At the GGA-PBEsol level, Mn3Ni4Al (I4/mmm) shows a volumetric mass density of 7.82 g/cm^3 and a density of states at the Fermi level of 0.72 per eV per atom.
According to GGA-PBE, Ir2MnHf (Fm-3m, No. 225) has a calculated energy band gap of 0.00 eV.
According to DD-RSH-CAM, LiCaH3 (Pm-3m) has a calculated energy band gap of 2.90 eV.
According to GGA-PBEsol, ThFe2B2 (I4/mmm) has an E_f of -0.46 eV atom⁻¹.
In experiments on MnO (Fm-3m), the ordered moment is 4.79 μB (for Mn). According to r2SCAN+U, MnO (P6_3mc, No. 186) has a max. atomic moment of 4.00 μ_B, a net magnetization of 0.00 T and an energy by which FM order is favored over the best competing order of -130 meV per magnetic atom.
According to GGA-PBE, Al2MgLa2Ca (Cmmm, No. 65) has an average volume per atom of 28.2 Å³ per atom.
At the B3LYP level, Ac2NiMnO6 (R-3) shows an E_f of -2.79 eV atom⁻¹.
According to r²SCAN, BaTl (Pm-3m) has an average volume per atom of 38.7 Å³ per atom.
At the r²SCAN level, ZnMgAgF7 (P1, No. 1) shows an average volume per atom of 15.3 Å³ per atom.
According to GGA-PBE, FeTeI7 (R3m) has a max. atomic moment of 3.46 μ_B, a net magnetization of 0.00 T and an energy by which FM order is favored over the best competing order of -13 meV per magnetic atom.
As measured, VI2 (P-3m1) has a density of 5.25 g/cm³ (X-ray density) and a cohesive energy of 3.4 eV per atom (heats of formation). According to r²SCAN, CdI2-type VI2 (P-3m1) has a volumetric mass density of 4.95 g/cm^3 and an E_coh per atom of 3.26 eV atom⁻¹.
At the r2SCAN+rVV10 level, MnO3H3 (P3, No. 143) shows a max. atomic moment of 3.80 μ_B, a net magnetization of 0.91 T, an absolute value of the spin polarization at EF of 100 % and an energy by which FM order is favored over the best competing order of 41 meV per magnetic atom.
At the r2SCAN, with faces that PET-OMat relaxed and DFT didn't level, AlLiK2H6 (R-3m, No. 166) shows a formation energy ΔEf of a 5 nm nanocrystal, based on slabs optimized with a machine-learning force field alone of -0.337 eV atom⁻¹.
According to r²SCAN, ZnNaGe (P6_3/mmc, No. 194) has an E_f of -0.07 eV atom⁻¹.
At the r²SCAN level, PbCaSiO5 (P-1, No. 2) shows a shear modulus of 53 GPa and a Young modulus of 136 GPa.
According to HSE06, BaCuScTe3 (Cmcm) has an average volume per atom of 29.5 Å³ per atom.
At the r²SCAN level, Ru2LaKO6 (R32, No. 155) shows an E_compound − E_competing phases of 9 meV per atom and a density of states at the Fermi level of 0.25 per eV per atom.
At the GGA-PBE level, Os2UTh (R-3m, No. 166) shows an average volume per atom of 22.4 Å³ per atom.
At the PBE linear response level, MnTi (Pm-3m, No. 221) (transition: Curie) shows a linear-response Curie–Weiss temperature ΘCW of 533 K and a magnon bandwidth from linear-response theory of 597 meV.
At the r2SCAN+rVV10 level, ReCl2F2 (I4/mmm, No. 139) shows a calculated smallest direct gap of 1.24 eV.
At the r²SCAN level, YAsTe (Pnma) shows a net magnetic moment μ of 0.00 Bohr magnetons per atom.
Experimentally, CrMnO4 (Cmcm) has a volume of 12.84 Å³/atom (298 K, diffraction). According to r2SCAN+U, CrMnO4 (I4_1md, No. 109) has an average volume per atom of 9.4 Å³ per atom.
According to GGA-PBE, GdCd4O(BO3)3 (Cm) has a volumetric mass density of 5.92 g/cm^3, an E_compound − E_competing phases of 5 meV per atom and an E_coh per atom of 5.15 eV atom⁻¹.
At the r²SCAN level, Os2MgO6 (P2_1/c, No. 14) shows a calculated energy band gap of 0.00 eV.
When SnCaO3 (perovskite type, Pnma) is measured, the density is 5.572 g/cm³ (X-ray cell volume). According to r2SCAN+rVV10, ilmenite-type SnCaO3 has a volumetric mass density of 5.18 g/cm^3, an E_compound − E_competing phases of 24 meV per atom and an E_coh per atom of 5.40 eV atom⁻¹.
According to r²SCAN, PtMgEu (Pnma, No. 62) has a net magnetic moment μ of 2.35 Bohr magnetons per atom.
At the r²SCAN level, Rb2Ni5Se5 (Immm) shows an E_f of -0.57 eV atom⁻¹.
According to GGA-PBE, CdRh4SbAs2 (P4/mmm, No. 123) has a volumetric mass density of 9.18 g/cm^3, an E_compound − E_competing phases of 84 meV per atom, an E_coh per atom of 4.36 eV atom⁻¹ and a density of states at the Fermi level of 0.50 per eV per atom.
At the r²SCAN level, Co2LaCaO6 (P2_1, No. 4) shows a volumetric mass density of 6.13 g/cm^3, an E_coh per atom of 5.51 eV atom⁻¹ and a density of states at the Fermi level of 0.36 per eV per atom.
At the r2SCANh level, Sr4BaS5 (Immm, No. 71) shows an E_f of -2.48 eV atom⁻¹.
At the r²SCAN level, VNaCl3 (Cmcm, No. 63) shows a max. atomic moment of 2.37 μ_B, a net magnetization of 0.00 T and an energy by which FM order is favored over the best competing order of -162 meV per magnetic atom.
At the r²SCAN level, GeOsS (Pmn2_1, No. 31) shows an average volume per atom of 16.1 Å³ per atom.